{"formula": "zircon-type VGdO₄", "xc": "r2SCAN", "Λ50 at 300 K (phonon BTE, r2SCAN) [nm]": 38.3, "four-phonon (4ph) share of scattering among the phonons responsible for heat transport at 300 K from the Peierls–Boltzmann equation in r2SCAN [%]": 6.4}
{"formula": "tetragonal Ga₄GeSb₂Se", "sg": "I4̄2m, #121", "xc": "HSE06", "calculated bandgap energy [eV]": 0.71}
{"formula": "Th5Rh2", "sg": "C2/c", "xc": "r2SCAN", "V/N [Å³ per atom]": 28.1}
{"formula": "monoclinic Al₂Sr₃O₆", "sg": "C2/c, #15", "case": "temperature: 300", "xc": "Boltzmann equation in r²SCAN", "directionally averaged lattice thermal conductivity κL at 300 K from the r2SCAN phonon BTE [W/(m K)]": 2.15, "smallest eigenvalue of the κL tensor at 300 K (r2SCAN-BTE) [W/(m K)]": 1.60, "lattice thermal conductivity anisotropy ratio κ_max/κ_min at 300 K (BTE, r2SCAN)": 1.86, "mean relative spectral width of the phonon modes at 300 K from Boltzmann transport theory at the r²SCAN level [%]": 3.60, "r2SCAN BTE coherent share of κ_lat at 300 K [%]": 21.81}
{"formula": "rhombohedral Ti₃Y₅N₈", "sg": "R3̄m, #166", "xc": "r2SCAN", "V/N [Å³ per atom]": 12.4}
{"formula": "tetragonal BiBeHf", "sg": "P4/nmm, #129", "xc": "r²SCAN+rVV10, from the Fermi surface", "⟨ωp⟩ [eV]": 4.53}
{"formula": "orthorhombic Zn₅Ir₇B₃", "sg": "Pmma, #51", "xc": "r2SCAN", "absorption length at 30.4 nm (TDDFT) [nm]": 12.7, "absorption length at 58.4 nm (TDDFT) [nm]": 6.3, "reflectance at a wavelength of 30.4 nm from time-dependent density functional theory [%]": 1.86, "reflectance at a wavelength of 58.4 nm from time-dependent density functional theory [%]": 19.6}
{"formula": "tetragonal CoLaN₃", "sg": "P4bm, #100", "case": "temperature: 300", "xc": "r2SCAN", "remark": "without scattering by electrons or spins; metallic, and in good metals electrons carry most of the heat; the lattice part leaves out scattering by electrons, so may be too high", "highest principal lattice thermal conductivity (LTC) at 300 K from an r2SCAN phonon BTE calculation [W/(m K)]": 3.49, "Tr(κL)/3 of the isotopically pure material at 300 K (BTE, r2SCAN functional) [W/(m K)]": 2.75, "κL along a at 300 K (BTE, r2SCAN) [W/(m K)]": 1.49, "κ_lat,b (300 K, BTE, r2SCAN) [W/(m K)]": 3.27, "lattice contribution to the c-axis thermal conductivity at 300 K from Boltzmann transport theory at the r2SCAN level [W/(m K)]": 3.49}
{"formula": "monoclinic V₃Sr₂O₈", "sg": "C2/m, #12", "case": "temperature: 300, mass of: Sr, mass: 40.1", "xc": "Boltzmann equation in r²SCAN+U, with Sr's mass set to 40.1", "mean relative phonon linewidth at 300 K (BTE, r2SCAN+U, one element's mass changed) [%]": 8.50}
{"formula": "Cs3Cd7", "sg": "Cmmm", "xc": "r2SCAN", "300 K resistivity of 8-nm-wide square nanowires from r2SCAN, corrected for spin-orbit interaction where applicable [μΩ·cm]": 185.6, "electron transport relaxation time τtr at 300 K (Drude model, r2SCAN, incl. any SOC correction) [fs]": 3.8, "phonon-limited resistivity at 77 K from the Ziman formula (r2SCAN, including any spin-orbit correction) [μΩ·cm]": 46.75, "Drude plasma energy at the r2SCAN level, with any correction for the spin-orbit interaction [eV]": 2.58, "r2SCAN phonon-limited temperature coefficient of resistivity α at 300 K with any correction for spin-orbit coupling [% per K]": 0.336, "resistivity anisotropy ρ_max/ρ_min": 1.63}
{"formula": "rhombohedral HgMgTe₂", "sg": "R3m, #160", "xc": "r²SCAN+rVV10 with independent particles and HSE06's gap, at long wavelengths", "long-wavelength birefringence in the independent-particle approximation": 0.122, "independent-particle refractive index in the long-wavelength limit": 2.82}
{"formula": "hexagonal Ta₃LiB₈", "sg": "P6/mmm, #191", "xc": "r²SCAN, Reuss's bound at 300 K", "r2SCAN-calculated K_Reuss at 300 K [GPa]": 178.2}
{"formula": "NdCu2Si2", "sg": "I4/mmm", "xc": "r2SCAN", "width of the spectral range with hyperbolic behavior [eV]": 0.00, "C*": 4, "lightness L*": 75, "a* (CIE 1976 L*a*b*)": 4, "b* color value (+ yellow, − blue)": 1, "minimum plasma frequency over polarization directions [eV]": 5.21}
{"formula": "trigonal IrFe₅", "sg": "P3̄m1, #164", "xc": "r2SCAN", "net spin moment [Bohr magnetons per atom]": 2.44}
{"formula": "cubic Ga₂ZnO₄", "sg": "Fd3̄m, #227", "case": "temperature: 300", "xc": "Boltzmann equation in PET-MAD, on a structure that the potential relaxed and DFT didn't", "mean LTC at 300 K (phonon Boltzmann equation, machine-learned force field) [W/(m K)]": 21.06, "highest principal lattice thermal conductivity at 300 K from the Peierls–Boltzmann equation with a machine-learned force field [W/(m K)]": 21.06, "smallest eigenvalue of κ_lat (ML potential, phonon BTE, T = 300 K) [W/(m K)]": 21.06, "ratio of κL along the most conductive direction to that along the least conductive at 300 K (Boltzmann transport, ML interatomic potential)": 1.00, "average isotopically pure lattice thermal conductivity at 300 K (BTE, machine-learning potential) [W/(m K)]": 21.51, "MLIP-BTE average phonon linewidth normalized by frequency at 300 K [%]": 1.61, "measured": "thermal conductivity = 22.1 W/(m K) (single crystal, 295 K, laser flash diffusivity)"}
{"formula": "orthorhombic InS", "sg": "Pnnm", "xc": "r²SCAN+rVV10", "maximum acousto-optic figure of merit M2 for longitudinal waves [10⁻¹⁵ s³/kg]": 398.57, "maximum n⁷p²/(ρv) for Brillouin scattering [10⁻⁹ m² s/kg]": 5108, "dn_avg/dP [10⁻³ per GPa]": 88.63, "maximum stress-optic coefficient [per TPa]": 41.2}
{"formula": "Y4HfN4", "sg": "I4/m", "xc": "the Boltzmann equation for a metal (on r²SCAN's electron-phonon coupling, with PBEsol's spin-orbit correction)", "electron mean free path λ at 300 K (r2SCAN, with any SOC correction) [nm]": 4.7, "phonon contribution to the electrical resistivity at 300 K at the r2SCAN level, with any spin-orbit coupling (SOC) correction included [μΩ·cm]": 47.82, "300 K resistivity of 8-nm-wide square nanowires from r2SCAN, corrected for spin-orbit interaction where applicable [μΩ·cm]": 60.7, "electron transport relaxation time τtr at 300 K (Drude model, r2SCAN, incl. any SOC correction) [fs]": 8.8, "r2SCAN electrical resistivity anisotropy ratio (max/min, including any SOC correction)": 1.03, "lowest principal value of ρe-ph at 300 K from r2SCAN with any correction for spin-orbit interaction [μΩ·cm]": 47.33}
{"formula": "cubic NbSrO₃ (100)", "xc": "r2SCAN", "workfunction [eV]": 2.50}
{"formula": "trigonal MnSrTeO₆", "sg": "P312, #149", "xc": "HSE06, on the structure from r²SCAN, of the electrons alone, at long wavelengths", "n_max − n_min": 0.334, "optical refractive index": 1.952}
{"formula": "triclinic FeMn₃S₆", "sg": "P1, #1", "case": "temperature: 300", "xc": "r2SCAN", "remark": "without scattering by spins", "highest principal lattice thermal conductivity (LTC) at 300 K from an r2SCAN phonon BTE calculation [W/(m K)]": 2.34, "Tr(κL)/3 of the isotopically pure material at 300 K (BTE, r2SCAN functional) [W/(m K)]": 1.97, "κL along a at 300 K (BTE, r2SCAN) [W/(m K)]": 1.68, "κ_lat,b (300 K, BTE, r2SCAN) [W/(m K)]": 2.28, "lattice contribution to the c-axis thermal conductivity at 300 K from Boltzmann transport theory at the r2SCAN level [W/(m K)]": 1.81}
{"formula": "La2I3Cl3", "sg": "Cm", "case": "temperature: 300", "xc": "r²SCAN+rVV10", "lattice contribution to the c-axis thermal conductivity at 300 K from Boltzmann transport theory at the r2SCAN level [W/(m K)]": 0.59}
{"formula": "monoclinic Ca₃NaSi₂N₅", "sg": "C2/c, #15", "xc": "DD-r²SCANH", "calculated bandgap energy [eV]": 4.49}
{"formula": "cubic AuRhTa₆", "sg": "Pm3̄, #200", "xc": "the Boltzmann equation for a metal (r²SCAN, scaled by Ziman's formula, with PBEsol's spin-orbit correction)", "phonon-limited resistivity at 77 K from the Ziman formula (r2SCAN, including any spin-orbit correction) [μΩ·cm]": 20.46}
{"formula": "monoclinic HgLu₂O₄", "sg": "C2/m, #12", "case": "temperature: 300, grain: 20", "xc": "Boltzmann equation in PET-MAD, on a structure that the potential relaxed and DFT didn't", "orientationally averaged lattice thermal conductivity κ_lat with grain-boundary scattering (d = 20 nm, T = 300 K, ML potential, BTE) [W/(m K)]": 2.09}